DFT results

## L12 Ni3Sn [Pm-3m]
LDA results
V/N: 12.1 A^3/atom
experiment: volume 13.03 Å³/atom (diffraction)

## tetragonal Ca8Pd3Au [P422]
r2SCAN+D3(BJ)-ATM results
V/N: 27.5 A^3/atom